## LiGdF4 (I41/a)
B3LYP results
ε_∞: 2.22

## fluorite cadmium difluoride
RPBE results
ε_∞: 2.81
measured: electronic permittivity 2.4 (fluorite, 80 K)

## wurtzite zinc monosulfide
PBE results
ε_∞: 5.87
measured: ZnS (sphalerite, F-43m): electronic permittivity 5.2

## CaC2-type barium dioxide
PBE results
ε_∞: 3.53

## NaBrO3 (sodium bromate) (P213)
HSE06+D3 results
ε_∞: 2.57

## BaSi2O5 (Pnma)
r²SCAN0 results
ε_∞: 2.49

## 3C-carborundum (F-43m), structure from r2SCAN relaxation
r²SCAN with independent particles and G0W0's gap results
ε_∞: 5.96
measured: electronic permittivity 6.52

## tetragonal cadmium diphosphide
PBEsol results
ε_∞: 10.2
measured: CdP2 (tetragonal): electronic permittivity 8.1 (single crystal, in the basal plane, 300 K, infrared reflectivity oscillator fit)

## chalcopyrite cadmium germanium diphosphide (I-42d)
HSEsol results
ε_∞: 9.98
measured: electronic permittivity 9.85 (chalcopyrite)

## zinc aluminate spinel
HSEsol results
ε_∞: 3.14

## hexagonal perovskite Ba3MgSb2O9
r²SCAN0 results
ε_∞: 3.41

## PbO (plumbous oxide) (P4/nmm)
B3LYP results
remark: it relaxed far from the starting structure
ε_∞: 3.84

## rock salt silver monobromide
PBEsol results
ε_∞: 6.54
measured: electronic permittivity 4.62 (298 K)

## zinc blende copper monochloride (F-43m), structure from r2SCAN relaxation
HSE06 results
remark: on the structure from r²SCAN
ε_∞: 3.78
measured: electronic permittivity 3.7

## BaTe4O9 (C2/c)
r²SCAN0 results
ε_∞: 3.68

## inverse spinel cupric ferrite (Imma)
PBE+U results
ε_∞: 9.76

## zircon-type yttrium vanadate
PBE+D3 results
ε_∞: 4.24

## CoBr2 (P-3m1)
PBE0 results
ε_∞: 3.44

## 8H hexagonal perovskite LiBa4Ta3O12
PBE results
ε_∞: 4.64

## zinc-blende BP (F-43m)
r²SCAN results
ε_∞: 8.73
measured: electronic permittivity 8.2 (zinc-blende)

## chalcopyrite CdSnP2 (I-42d)
r²SCAN+D3 results
ε_∞: 10.6
measured: electronic permittivity 10 (chalcopyrite)

## wolframite-type magnesium molybdate
B3LYP results
ε_∞: 4.19

## Ca2AlTaO6 (P21/c)
HSE06 results
ε_∞: 3.80

## Ag2Mo2O7 (P-1), on the r2SCAN+rVV10 structure
r²SCAN results
ε_∞: 5.70

## euclase (BeAlSiO4(OH))
revPBE+D3 results
ε_∞: 2.87

## defect stannite HgIn2Te4
LDA results
ε_∞: 13.2
measured: electronic permittivity 8.53 (defect stannite, single crystal, along c, 300 K, infrared reflectivity)

## cubic barium yttrium tantalate
PBEsol results
ε_∞: 4.68

## rutile tin(IV) oxide (P42/mnm)
B3LYP results
ε_∞: 4.02
measured: electronic permittivity 4 (rutile)

## dolomite CaMg(CO3)2 (R-3)
BLYP results
ε_∞: 2.71

## orthorhombic thulium orthoferrite
PBEsol results
ε_∞: 16.6

## calcite calcium carbonate (R-3c)
r²SCAN results
ε_∞: 2.63
measured: electronic permittivity 2.63 (in the basal plane, infrared reflectance)

## Mn4Nb2O9 (P-3c1)
PBE+D3 results
remark: D3 may have made this false
ε_∞: 7.60